Calculated properties

Within r²SCAN, GaAl<sub>3</sub>B<sub>4</sub>CN<sub>7</sub> (P1, no. 1) (middle dopant pair) is found to have a d<sub>min</sub>(C–C) of 1.725 Å.
VRu<sub>2</sub>Ni (P4/mmm, no. 123) was studied in LDA, where its near-Fermi-level density of states (DOS, window half-width ≈ 0.4 eV) equals 0.850 states/eV per atom.
Within r²SCAN, CrFe<sub>2</sub>Pd<sub>8</sub> (C2/m, no. 12) (remark: not the ground state) is found to have a minimum nearest-neighbour distance of 2.595 Å.
Within HSE06, an Ag-on-Ti substitution (site 1 of 2) in h-BTO (substituted fraction x = 1/6) (remark: doubtful: it includes the strain energy of another functional's geometry) is found to have a ΔE<sub>sub</sub> of 12.66 eV.
Bi<sub>2</sub>Se<sub>2</sub>Te (010) (Immm, no. 71) (8.7 Å thick layer) was studied in optB88-vdW, where its electron affinity χ equals 5.13 eV.
In experiments on undoped Sb2SeTe2 (R-3m), the band gap is 0.34 eV (296 K, optical transmission). A Mo-on-Sb substitution in tetradymite-type Sb<sub>2</sub>SeTe<sub>2</sub> (substituted fraction x = 1/14) was studied in HSE06, where its calculated largest energy gap near the Fermi level equals 0.465 eV, its calculated ε(lowest unoccupied) − ε(highest occupied) equals 0.465 eV, its cell spin magnetic moment equals 3 Bohr magnetons and its largest local magnetic moment (spin contribution) equals 2.333 Bohr magnetons.
Within PBEsol, an Al-on-Ge substitution in V<sub>7</sub>Ge (Pm-3, no. 200) (substituted fraction x = 1/4) is found to have a near-Fermi-level density of states (DOS, window half-width ≈ 0.4 eV) of 1.069 states/eV per atom.
La<sub>2</sub>Ni<sub>3</sub>Pd<sub>4</sub> (Fmmm, no. 69) was studied in HSE06, where its ΔH<sub>f</sub> equals -0.58 eV per atom.
Experimentally, YTl3 (Pm-3m) has a volume of 25.63 Å³/atom (diffraction). Within PET-MAD-S 1.6 (machine-learned potential), AuCu3-type YTl3 (Pm-3m) is found to have a mean atomic volume of 26.5 Å³ per atom.
Within HSE06, Li<sub>2</sub>Ba<sub>2</sub>PSb (11-20) (P-6m2, no. 187) (7.0 Å thick layer) is found to have an electron affinity χ of 2.16 eV.
P substituting for Se (next to 4 Rh) in MnRh5Se8 (I-4m2) (1 in 16) was studied in r²SCAN, where its ΔE<sub>sub</sub> equals 0.37 eV.
Co<sub>3</sub>Pt<sub>3</sub>Ni<sub>2</sub> (010) (Immm, no. 71) (9.3 Å thick layer) was studied in r²SCAN, where its vacuum work function equals 4.97 eV.
An Al-on-Ge substitution in YPt<sub>2</sub>Ge (Pnma, no. 62) (substituted fraction x = 1/8) was studied in PBEsol, where its near-Fermi-level density of states (DOS, window half-width ≈ 0.4 eV) equals 0.364 states/eV per atom.
A neutral Ge vacancy in CaRhGeSi2 (I4mm) (25-atom cell, from the pure elements) was studied in PET-MAD-S 1.6 (machine-learned potential), where its E<sub>f</sub> equals 1.74 eV.
CdGa2GeN4 (I-42m) was studied in PBEsol, where its Debye temperature Θ<sub>D</sub> from the average sound velocity equals 529.4 K.
D022 vanadium trialuminide was studied in PBEsol+SOC, where its calculated E<sub>g</sub> equals 0.00 eV.
ZrCoSi (010) (Pnma, no. 62) (3.8 Å thick layer) was studied in r²SCAN, where its calculated E<sub>g</sub> equals 0.00 eV.
Within HSE03, W<sub>3</sub>Mo (C2/m, no. 12) is found to have a near-Fermi-level density of states (DOS, window half-width ≈ 0.4 eV) of 0.396 states/eV per atom.
Within r²SCAN, Sb substituting for Te in CaGeTe2 (R-3m) (1 in 14) is found to have a calculated largest energy gap near the Fermi level of 1.686 eV and a calculated ε(lowest unoccupied) − ε(highest occupied) of 0.000 eV.
Within rMGGAC, Tl4ZrS4 (C2/m) is found to have a calculated largest energy gap near the Fermi level of 1.388 eV and a calculated ε(lowest unoccupied) − ε(highest occupied) of 1.388 eV.
Within mTASK, orthorhombic TlO<sub>4</sub>Cl (100) (9.3 Å thick layer) is found to have an IP of 7.40 eV.
GeSeTe (C2/m) was studied in r2SCAN+D3(BJ)+SOC, where its mean atomic volume equals 29.3 Å³ per atom.
HgZn<sub>2</sub>SSe<sub>2</sub> (010) (Imm2, no. 44) (6.1 Å thick layer) was studied in HSE06, where its calculated E<sub>g</sub> equals 2.06 eV.
Ga substituting for Al (site 1 of 6) in Ni3CuAl6 (P3m1) (16.7% Ga) was studied in PBEsol, where its near-Fermi-level density of states (DOS, window half-width ≈ 0.4 eV) equals 0.228 states/eV per atom.